Simulation summary

formula & symmetry & case & functional & remark & result & experiment \\
\hline
Mg$_{3}$O$_{12}$Si$_{4}$Sr & C2 & - & diffusion Monte Carlo on cohesion (with LDA's fixed nodes, against r²SCAN) & - & DMC correction to the cohesive energy -0.01 eV atom⁻¹ & - \\
O$_{4}$PbZr & I4$_{1}$/a & - & r²SCAN & - & bulk elastic modulus 172 GPa & - \\
K2Sr(SO4)2 & R-3m & - & r²SCAN & - & density ρ 3.32 g/cm³; formation energy ΔE$_{cp}$ relative to the most competing phases -10 meV per atom; atomisation energy per atom 4.70 eV atom⁻¹ & density 3.2 g/cm³ (kalistrontite) \\
(21$\bar{3}$0) Al$_{3}$RuZr$_{2}$ surface & P6$_{3}$/mmc & - & r²SCAN & - & specific surface energy 1.90 J m⁻² & - \\
hexagonal cesium magnesium trichloride & P6$_{3}$/mmc & - & r²SCAN+U & - & shear elastic modulus 8 GPa; E 21 GPa & - \\
Cs$_{7}$F$_{15}$Ni$_{4}$ & P2$_{1}$/c & - & r²SCAN+U & - & highest magnetic moment on any atom 1.73 Bohr magnetons; J$_{s}$ 0.00 T; energy by which FM order is favored over the best competing order -16 meV per magnetic atom & - \\
antifluorite Na2S & Fm-3m & (110) surface & r²SCAN+rVV10 & - & specific surface energy 0.48 J m⁻² & - \\
Mg$_{6}$O$_{8}$Ti & Fm$\bar{3}$m & - & G0W0 from r²SCAN, before the exciton & - & computed QP gap E$_{g}$ (G₀W₀, no e–h interaction) 6.78 eV & - \\
Ba6ZrS8 & Fm-3m & - & r²SCAN+rVV10 & - & E$_{f}$ -2.31 eV atom⁻¹ & - \\
InOTi$_{3}$ & Pm$\bar{3}$m & double counting: fixed, bands: r2scan, kelvin: 600 & r²SCAN+DMFT at 600 K with a fixed double counting & - & magnetic-ion character at the poorer band edge in DMFT, set to 0 if gapless or if a wide band determines the gap 0.00 % & - \\
cristobalite-like germanium diselenide & I$\bar{4}$2d & - & HSE & - & computed min. direct gap 2.71 eV & GeSe2 (P21/c): band gap 2.5 eV (crystalline) \\
AlCOY & R$\bar{3}$m & - & AFQMC on the volume (against r²SCAN) & - & auxiliary-field quantum Monte Carlo correction to the volume 0.2 % & - \\
(110) Cu$_{3}$Ta surface & Fm$\bar{3}$m & - & r²SCAN & - & specific surface energy 2.24 J m⁻² & - \\
Ba$_{2}$S$_{4}$Sn & P2$_{1}$/c & - & r²SCAN+rVV10 & - & atomic volume 28.7 Å³/atom & Ba2S4Sn (Pna21): volume 29.54 Å³/atom (diffraction) \\
orthorhombic platinum monogermanide & - & - & r²SCAN & - & atomic volume 16.4 Å³/atom & volume 16.08 Å³/atom (diffraction) \\
rock-salt quicklime & - & - & r²SCAN & - & shear elastic modulus 82.1 GPa; E 200 GPa & shear modulus 81.4 GPa (rock salt, 298 K, Hill average of single-crystal constants, ultrasonic pulse), Young's modulus 181 GPa (polycrystal, 273 K) \\
CuFeO$_{3}$ & R$\bar{3}$ & - & r²SCAN+U & - & density ρ 5.70 g/cm³; formation energy ΔE$_{cp}$ relative to the most competing phases 32 meV per atom & - \\
BaMg$_{2}$S$_{3}$ & Immm & - & r²SCAN & - & net spin moment 0.00 μ_B/atom & - \\
MoO$_{6}$V$_{3}$ & R$\bar{3}$ & - & r²SCAN+U & - & bulk elastic modulus 218 GPa & - \\
AgBSe2 & I-42d & - & G0W0 with the Wannier-Mott model (from r²SCAN) & with the binding by the Wannier-Mott model & computed optical bandgap at the G0W0/BSE level 2.70 eV; G0W0-BSE energy of the first direct exciton 2.70 eV & - \\
B$_{2}$Na$_{2}$Se$_{7}$ & C2/c & - & r²SCAN & - & net spin moment 0.00 μ_B/atom & - \\
GeMgO$_{6}$Te & P$\bar{3}$1c & - & r²SCAN & - & net spin moment 0.00 μ_B/atom & - \\
Ca$_{4}$O$_{5}$Zn & R$\bar{3}$m & - & r²SCANh & - & atomic volume 12.8 Å³/atom & - \\
Ba$_{3}$In$_{2}$O$_{6}$ & I4/mmm & - & HSE & - & E$_{f}$ -2.20 eV atom⁻¹ & - \\